DFT results

compound; symmetry; case; theory; result; expt.
Ca2MgNBi; P4/mmm; on the lattice of Ca2MgNSb; r2SCAN; "mean NN distance 2.494 angstrom; mean distance d_avg of the 12 nearest atoms from the Bi site 3.329 angstrom"; -
Rb₄OBr₂; I4/mmm; -; optPBE-vdW; average volume per atom 37 Å³ per atom; volume = 36.52 Å³/atom (diffraction)
AgInAu2Sn2; R3m; -; MACE-MPA-0 (machine-learned potential); "C44 10.31 GPa; Hill-averaged Poisson ratio 0.411; speed of sound (longitudinal, polycrystalline) 2.757 km/s; shear sound speed (polycrystalline) 1.072 km/s; ΘD (elastic) 125.0 K"; -
CuAu-ordered CuInS2; P-4m2; +2% biaxial strain in the (100) plane; PBEsol; "E_strain 6.588 meV atom⁻¹; mean in-plane stress σ∥ (positive = tensile) 2.527 GPa"; -
SnSi₅; I4̄m2; +3% uniaxial strain along [001], other dimensions held; PBEsol; "E_strain 7.997 meV atom⁻¹; uniaxial stress σ (positive in tension) 3.911 GPa"; -
MgCoGe; P4/nmm; +1.5% biaxial strain in the (001) plane; r2SCAN+rVV10; average volume per atom 15 Å³ per atom; -
PdGeSe4; P2/m; -; rVV10; formation energy -0.2 eV per atom; -
Ti₂CuAl₃; P2/m; -; PBEsol; average volume per atom 15 Å³ per atom; -
SnAuAgIn; I-4m2; -; HSE06; average volume per atom 21 Å³ per atom; -
Cs₂NaAlBr₆; Fm3̄m; -; PET-OMat-S (machine-learned potential); "speed of sound (longitudinal, polycrystalline) 2.644 km/s; shear sound speed (polycrystalline) 1.492 km/s; ΘD (elastic) 152.6 K"; -
K₃Na₆As₂P; Immm; -; PBEsol; bulk modulus K 23 GPa; -
GaAlB2N4; Pm; +3% biaxial strain in the (010) plane; HSE06; "theoretical Eg (direct) 4.857 eV; E_strain 30.79 meV atom⁻¹; mean in-plane stress σ∥ (positive = tensile) 19.63 GPa"; -
LiAgSO₄; I4̄; -; PBEsol; average volume per atom 14 Å³ per atom; -
FrCsAg2Te2; P-3m1; -; PET-MAD-S 1.6 (machine-learned potential); lowest zone-centre optic mode frequency (negative when imaginary) 31.70 cm^-1; -
K2NaSb; F-43m; -; PET-OMat-S (machine-learned potential); formation energy -0.4 eV per atom; -
rutile-type zirconia; -; +2% biaxial strain in the (001) plane; r2SCAN; "lowest zone-centre optic mode frequency (negative when imaginary) 124.4 cm^-1; mean phonon thermal conductivity κph at a temperature of 300 K 14.68 W/(m·K); κph(300 K) perpendicular to the c axis 12.08 W/(m·K); phonon thermal conductivity along the c-axis at 300 K 19.88 W/(m·K); average lattice thermal conductivity of the isotopically pure crystal at 300 K 14.87 W/(m·K)"; unstrained ZrO2 (phase not stated): thermal conductivity = 2 W/(m K) (273 to 1473 K), thermal conductivity = 2.1 W/(m K) (ceramic, 298 K), thermal conductivity = 2.09 W/(m K) (ceramic, 293 K, 3-10% porosity)
Ge₅C; Imm2; -; GFN1-xTB (tight binding); average volume per atom 20 Å³ per atom; -
Ca2LaNbO6; R3; -2% biaxial strain in the (0001) plane; r2SCAN+rVV10; "E_strain 9.242 meV atom⁻¹; mean in-plane stress σ∥ (positive = tensile) -5.234 GPa"; -
TlSbTeO₆; P312; +2% biaxial strain in the (0001) plane, other dimensions held; r2SCAN; theoretical Eg (direct) 2.247 eV; -
Ti₄AlSiC₂; P6̄m2; -; PBEsol; formation energy -0.8 eV per atom; -
full-Heusler MnIr₂Al; -; -; vdW-DF2; average volume per atom 15 Å³ per atom; -
ordered Si₀.₅Ge₀.₅; P2₁; -; Tersoff (force field); ΔE_mix vs. P43212 Ge and P43212 Si 25.24 meV atom⁻¹; -
ZrVSn; P4/nmm; -; r2SCAN; ρ0 × λ (∥ c) 32.66 10⁻¹⁶ Ω m²; -
Y₃SbSe₂; Immm; -; r2SCAN+D3(BJ); formation energy -1.9 eV per atom; -